[r2SCAN] CuVMo3S8 in Pnnm, No. 58: weighted surface energy of the Wulff shape = 0.57 J/m^2, relative area of the most exposed facet family in the Wulff construction = 53 %, ECS flatness = 3.63, elongation of the equilibrium morphology = 1.02, sphericity Ψ of the equilibrium particle shape = 0.71, formation energy ΔE_f for a 5 nm crystallite = -0.810 eV/atom
[r2SCAN] TiPt5Ga in P4/mmm, No. 123: formation energy per atom = -0.80 eV/atom
[r2SCAN] ScPdSi in Pnma, No. 62, (112) surface: work function Φ = 4.04 eV
[r2SCAN] AlTi2Nb26S48 in P-31m, No. 162: bulk modulus B = 77 GPa
[r2SCAN+rVV10] CsAlI4 in Pnma, No. 62: formation energy per atom = -1.16 eV/atom
[r2SCAN] Ag2MgGeS4 in I-42m: mean atomic volume = 22.4 Å³/atom
[r2SCAN+rVV10] V2W8Mo2O35 in P-1: computed lowest direct bandgap = 1.79 eV
[r2SCAN+rVV10] KGa2RuO6 in Cmcm, No. 63, (001) surface: ionisation energy = 3.77 eV
[r2SCAN+rVV10] Mo2SeS3 in P63/mmc, No. 194: formation energy per atom = -0.94 eV/atom
[HSE06] Ca7La16ZnSn8O48 in P-1, No. 2: computed E_gap = 5.51 eV
[r2SCAN] YCo4Si in P-6m2: magnetization M = 0.93 μ_B/atom; vs experimental value: YCo4Si (hexagonal CaCu5-type, P6/mmm): saturation moment per atom 0.4483 μB (powder, 5 K, SQUID magnetisation)
[HSE06] ZnSc2O4 spinel: computed lowest direct bandgap = 4.89 eV, crystal density = 4.37 g/cm3, ΔE vs. competing phases = 35 meV atom⁻¹
[r2SCAN+U] Sr8Fe7WO24 in Pm-3m, neutral O vacancy: change in total cell magnetization due to one vacancy = 2 μB
[r2SCAN] Rb3GdSc2O6 in I-42d, No. 122: crystal density = 4.12 g/cm3, ΔE vs. competing phases = 71 meV atom⁻¹, E_coh = 5.45 eV/atom
[r2SCAN+rVV10] LiAl3As2Se2 in P-4m2: magnetization M = 0.00 μ_B/atom
[r2SCAN] Ni2Pd4Pt3 in I4mm, No. 107: bulk modulus B = 214 GPa
[r2SCAN+rVV10] CsRbSc2O4 in Pc: bulk modulus B = 49 GPa
[G0W0@r2SCAN (with r2SCAN's spin-orbit coupling added)] Ca3GeSe3S in I-4, No. 82: computed direct QP gap (G₀W₀+SOC) = 2.18 eV, computed energy difference between the lowest direct and fundamental quasiparticle gaps (G₀W₀ including spin–orbit coupling) = 0.00 eV
[r2SCAN+rVV10] GaPHCl in P-3m1: shear modulus = 14 GPa, E = 36 GPa
[r2SCAN] CsCaDySe3 in P21/c, No. 14: crystal density = 5.18 g/cm3
[r2SCAN] PrAu2Ga2 in P4/nmm, No. 129: crystal density = 10.96 g/cm3, ΔE vs. competing phases = -22 meV atom⁻¹, density of states at the Fermi energy = 0.47 per eV per atom
[r2SCAN+U] Ca2VWO6 in P21/c, No. 14, (11-3) surface: surface energy per unit area = 1.37 J/m^2
[r2SCAN] Cs2NaLuH6 in Fm-3m, No. 225: bulk modulus B = 19 GPa
[r2SCAN] Cs3InTa2F14 in P21/m, No. 11: magnetization M = 0.00 μ_B/atom